| formula | symmetry | system | functional | result | expt. |
|---|---|---|---|---|---|
| Mn5Os3 intermetallic | Cmmm, #65 | - | r2SCAN meta-GGA | ΔHf -0.08 eV atom⁻¹ | - |
| Y3RhGe2 (yttrium rhodium germanide) | Pnma, #62 | - | r2SCAN meta-GGA | bulk modulus K 81 GPa | - |
| CuTaF6 (copper tantalum fluoride) | P42/mcm, #132 | - | r2SCAN+rVV10 | volume per atom 12.3 Å^3/atom | - |
| CdAlSbTe | R3m, #160 | - | r2SCAN+rVV10 | crystal density 5.11 g cm⁻³; decomposition energy (negative if stable) 15 meV atom⁻¹; cohesive energy per atom 2.96 eV atom⁻¹ | - |
| TiGa2 intermetallic | I41/amd, #141 | (114) slab | r2SCAN meta-GGA | surface formation energy 1.42 J/m² | - |
| Pd2Te3 (palladium telluride) | R-3m, #166 | - | optB86b-vdW | calculated band gap Eg 0.00 eV | - |
| Sc3ZnC | Pm-3m | - | r2SCAN meta-GGA | shear modulus 73 GPa; Young's modulus (Y) 177 GPa | - |
| Na2IrO3 (sodium iridium oxide) | C2/m, #12 | - | r2SCAN meta-GGA | ΔHf -1.39 eV atom⁻¹ | - |
| ZrNF | P21/c, #14 | - | r2SCAN meta-GGA | volume per atom 12.7 Å^3/atom | - |
| double perovskite Sr2YNbO6 | - | - | derived from the RPA on formation and cohesion (on r2SCAN's orbitals) | formation energy per oxygen atom in the random phase approximation -5.62 eV | - |
| Ti3SnO | Cmcm | (130) surface | r2SCAN meta-GGA | work function Φ 3.93 eV | - |
| CdSe | Fm-3m | - | r2SCAN meta-GGA | volume per atom 23.0 Å^3/atom | CdSe (P63mc): volume 28.05 Å³/atom (diffraction) |